First-principles data

| crystal | symmetry | system | theory | remark | result | experiment |
|---|---|---|---|---|---|---|
| chalcopyrite GaAgS2 | I-42d, No. 122 | neutral antisite Ag on the Ga sublattice (Ag(Ga)), 32-atom cell | r2SCAN meta-GGA | - | mean outward relaxation of the nearest neighbours around the defect 0.161 Å; greatest distance moved by any host atom 0.162 Å | - |
| cubic Zr3PbO4F6 | Fm-3m, No. 225 | - | SevenNet-0 (machine-learned potential) | - | average volume per atom 12 A^3/atom | - |
| trigonal Al2GaN3 | P3m1, No. 156 | substitutional C on the N site (C(N)) (site 2 of 6), 16.7% C | PBE0 | - | calculated maximum bandgap in the neighbourhood of the Fermi energy 2.041 eV; calculated energy gap between occupied and unoccupied states 0.000 eV | Al2GaN3 (alloy, P63mc): band gap = 4.87 eV (film, optical transmittance and reflectance) |
| rhombohedral NiAl | R-3m, No. 166 | - | GGA-PBE | - | average DOS within approximately ±0.4 eV of the Fermi level 0.439 states/eV per atom; direction-averaged ω_p 7.109 eV; unscreened plasma energy in the basal plane 7.078 eV; Drude plasma frequency for light polarized along c 7.170 eV; direction-averaged resistivity scaling figure of merit (ρ_0λ) 7.381 10⁻¹⁶ Ω m²; (ρλ)_ab 7.436 10⁻¹⁶ Ω m² | - |
| half-Heusler TiCoSb | F-43m | neutral F interstitial, 24-atom cell, from the pure elements | r2SCAN meta-GGA | - | E_form 0.6 eV | - |
| cubic ZnLi6Cl8 | Fm-3m, No. 225 | neutral Cu interstitial defect (Cu(i)), 30-atom cell | RPBE | doubtful | M_tot per cell 0.111 μB; maximum site-projected spin moment 0.044 μB | - |
| Hf4S5Se3 | Cm | sheet, 1 layer | HSE06@PBE | - | valence band maximum below the vacuum level 6.4 eV | - |
| 2H-WTe2 | P63/mmc, No. 194 | isolated sheet, 2 layers | HSE06@PBE | - | calculated lowest direct band-gap energy E_dir 1.609 eV | - |
| HfZrC2 | R-3m | (10-10) surface, 4.8 Å film | PET-OMat-S (machine-learned potential) | - | surface energy γ 3.6 J/m^2 | - |
| B2 RuSc | Pm-3m, No. 221 | (110)-oriented surface, 13.6 Å film | GGA-PBE | - | average DOS within approximately ±0.2 eV of the Fermi level 0.867 states/eV per atom | - |
| tetragonal Ti3SrBa2O9 | P4mm, No. 99 | neutral vacant O site (Va(O)) (site 6 of 6), 30-atom cell, from the pure elements | DFT-LDA | - | E_form 5.5 eV | - |
| 4H-Ag | P63/mmc | - | r2SCAN meta-GGA | - | a 2.907 Å; c lattice constant 9.482 Å | a = 2.886, c = 10 Å (diffraction) |